With PBE+D3(BJ), we obtain for ordered MoSe₀.₅Te₁.₅ (space group P3m1) ((0001)-plane biaxial strain: -1.5%) a calculated band gap of 0.51 eV. With DFT-r2SCAN, we obtain for RuNiSnSi (space group Pmn2₁) ((100)-plane biaxial strain: +0.8%) a N(E) within ~0.2 eV of E_F of 0.415 states/eV per atom. With DFT-r2SCAN, we obtain for H₄MnO₂Br₂ (space group C2/m) (remark: not the ground state; doubtful) a hole eff. mass (directional harmonic avg.) of 1.609 m_0. With DFT-r2SCAN, we obtain for tetragonal WO₃ (space group P4/nmm) (uniaxial [110] strain of +1%) a calculated minimum vertical band gap of 0.579 eV. Experiment gives unstrained WO3 (P21/c) a smallest direct gap of 3.5 eV (direct optical gap, photoelectrochemical). With DFT-PBEsol, we obtain for RuPd₂Co₃Si₃ (space group Amm2) a formation energy per atom of -0.51 eV per atom. With SevenNet-l3i5 (machine-learned potential), we obtain for Sn₆SiO₈ (space group P6₃mc) ((0001)-plane biaxial strain: -0.8%) a volume per atom of 18.9 Å³/atom. As measured, unstrained Sn6SiO8 (P63mc) has a volume of 18.77 Å³/atom (diffraction). Calculations on Ca₂In₂O₅ (space group I4/mmm) with DFT-r2SCAN (remark: doubtful: the k-mesh, or the interpolation on it, may be too coarse) yield a compression modulus of 87 GPa. With DFT-PBE, we obtain for Sr₂HfZrO₆ (space group P4/mmm) a conduction-band effective mass of 0.51 m_0.